First-principles data

With r²SCAN+U+rVV10, we obtain for the (150) face of ReMoTlO7 in No. 36 (remark: perhaps lowered by a distortion) a surface energy of 0.6 J/m2. Calculations on Mg3Lu2O6 in No. 15 (ion: Cu, by: interstitial, directions: 1) with a search for hops corrected in HSE06 (with a learned potential, which alone relaxed some or all structures) yield a migration barrier for interstitial Cu along the easiest path, by HSE06 of 3.42 eV. With HSE06, we obtain for Nb3Mg2Pb4SbO20 in No. 38 a theoretical least direct gap of 0.98 eV and a theoretical band gap with spin-orbit coupling of 1.00 eV. With r2SCAN, we obtain for Pd5Te in No. 12 a formation energy of -0.2 eV/atom. With HSE06, we obtain for Zn2LuCsTe4 in No. 164 a theoretical least direct gap of 1.80 eV and a theoretical band gap with spin-orbit coupling of 1.40 eV. With r2SCAN, we obtain for Tb2MgNi9Zn3B3 in R-3m a formation energy of -0.5 eV/atom. Calculations on Ga2Tl2Se3S in No. 15 with r2SCAN yield a magnetic moment of 0.0 μB/atom. Calculations on the (201) face of MoTi3C4 in No. 65 with r2SCAN yield an adsorption energy of whole H2 in r2SCAN of -0.15 eV. Calculations on the (110) face of OsMoB2 in No. 44 with PBEsol yield a work function of 4.3 eV. With r²SCAN+rVV10, we obtain for HfZnY2Rb4O8 in No. 64 a magnetic moment of 0.0 μB/atom. With r2SCAN, we obtain for TiAlN2 in No. 166 a shear modulus of 209 GPa and a Young's modulus of 502 GPa. In experiments on Ti0.5Al0.5N (alloy), the Young's modulus is 450 GPa (film, sputtered coating, approximate value, residual stress -1.5 GPa). Calculations on LuNaP2S6 in No. 5 with r²SCAN+rVV10 yield a volume of 23 Å³/atom. Experimentally, LuNaP2S6 (P-1) has a volume of 21.83 Å³/atom (298 K, diffraction). Calculations on SbAsTe3 in No. 159 with HSE06 yield a theoretical least direct gap of 0.70 eV. Calculations on orthorhombic perovskite strontium hafnate in No. 62 (ion: Mn2+, site: Sr) with a hybrid's calculation of manganese's light (HSE06 ΔSCF on r²SCAN+U's structure, scaled to measurement) yield an energy of Mn²⁺'s emission of 2.08 eV. Calculations on NiCo4Te4 in P-1 with r2SCAN yield a formation energy of 0.0 eV/atom. With r2SCAN, we obtain for Ta2PtC in P63/mmc a magnetic moment of 0.0 μB/atom. With LDA, we obtain for the (110) face of ZnIrZr in No. 63 a work function of 3.8 eV. Calculations on VAl38N39 in No. 8 with HSE06 yield a theoretical band gap of 3.1 eV. Calculations on Na3H5Se4O16 in No. 2 with r2SCAN yield a magnetic moment of 0.0 μB/atom. With r2SCAN, we obtain for Mn2Co2GaAl3 in C2/m a density of 6.20 g/cm³, an energy above competing phases of 80 meV/atom, a cohesive energy of 4.02 eV/atom and a states at Fermi level of 0.22 per eV per atom. With PBEsol, we obtain for Pt4Si7 in No. 227 a theoretical band gap of 0.0 eV. Calculations on Hf2Sc2Ba4O11 in No. 5 with r2SCAN yield a shear modulus of 72 GPa and a Young's modulus of 182 GPa. With r2SCAN, we obtain for Zn3Pd4La2 in No. 64 a density of 8.78 g/cm³, an energy above competing phases of 6 meV/atom, a cohesive energy of 3.92 eV/atom and a states at Fermi level of 0.38 per eV per atom. Calculations on Ru3O3F8 in No. 15 with r2SCAN yield a density of 4.28 g/cm³ and a cohesive energy of 4.09 eV/atom.